Calculated properties

According to MACE-MPA-0 (machine-learned potential), KY2NbO6 (R3) has a volume per atom of 15.2 Å^3/atom.
According to MS0, Ge2Sn4SiC (Amm2, #38) has a density of states N(E) averaged over approximately E_F ± 0.2 eV of 0.160 states/eV per atom.
At the r2SCAN meta-GGA level, InGa2As3 (C2221, #20) (remark: without LO-TO splitting) shows an ω_max(Γ) of 260 1/cm.
At the HSE12s level, LiAgIn2Se3S (P1, #1) shows a volume per atom of 26.3 Å^3/atom.
At the HSE06 hybrid DFT level, SnGeSi6 (Pmm2) shows a lowest ω_opt(Γ) (< 0 if imaginary) of 78.09 1/cm.
According to SOGGA11, RhMn (Pm-3m) (remark: without LO-TO splitting) has an ω_max(Γ) of 205 1/cm.
According to BLYP, cubic CsCdCl3 (Pm-3m) (+3% biaxial strain in the (001) plane) has a volume per atom of 33.3 Å^3/atom. When unstrained CsCdCl3 (Pm-3m) is measured, the volume is 28.12 Å³/atom (diffraction).
At the BEEF-vdW level, HgO2 (Pa-3, #205) (under an applied pressure of 5 GPa) shows a density of states N(E) averaged over approximately E_F ± 0.4 eV of 0.290 states/eV per atom.